{"formula": "L12 LaTl3", "sg": "Pm-3m", "case": "(111) surface, 5.5 Å film", "xc": "DFT (PBEsol)", "nearest-neighbor distance averaged over all atoms [Å]": 3.117, "slab thickness between the outermost nuclei [Å]": 2.875, "shortest nearest-neighbor distance [Å]": 3.086}
{"formula": "D022 TaAl3", "xc": "DFT (PBE)", "a [Å]": 3.861, "cell parameter along the c axis [Å]": 8.573, "mass density [g/cm^3]": 6.804, "nearest-neighbor distance averaged over all atoms [Å]": 2.730, "shortest nearest-neighbor distance [Å]": 2.730, "experiment": "a = 3.841, c = 8.54 Å, density 7.02 g/cm³ (given as specific gravity)"}
{"formula": "tetragonal AuCuAl4 (100)", "sg": "I422, #97", "case": "9.2 Å slab", "xc": "PBE+D3", "DOS within ~0.2 eV of EF [states/eV per atom]": 0.351}
{"formula": "monoclinic SnGeSe2", "sg": "P2_1/m, #11", "xc": "DFT-LDA", "formation enthalpy [eV/atom]": -0.28}
{"formula": "monoclinic Mg2CdHg2S2Te3 (010)", "sg": "Cm, #8", "case": "6.5 Å slab", "xc": "r2SCAN meta-GGA", "remark": "doubtful: it includes the strain energy of another functional's geometry", "surface energy [J m⁻²]": 0.31}
{"formula": "CsCl-type SiCo", "sg": "Pm-3m", "xc": "DFT (PBEsol)", "remark": "doubtful", "DOS within ~0.4 eV of EF [states/eV per atom]": 0.683, "spin polarization around the Fermi energy [%]": -34.87}
{"formula": "rhombohedral Li2TaNbO6", "sg": "R3, #146", "case": "point defect Pt_{Li} (site 1 of 2), 1/8 substitution", "xc": "DFT (PBE)", "a [Å]": 5.274, "cell parameter along the c axis [Å]": 14.64, "average nearest-neighbor distance at the 6-coordinate dopant site [Å]": 2.302, "change in average atomic volume [%]": 2.247}
{"formula": "osbornite (TiN)", "case": "point defect Va_{Ti}[0], 32-atom simulation cell", "xc": "WC", "remark": "doubtful: the k-mesh, or the interpolation on it, may be too coarse", "DOS within ~0.4 eV of EF [states/eV per atom]": 0.421}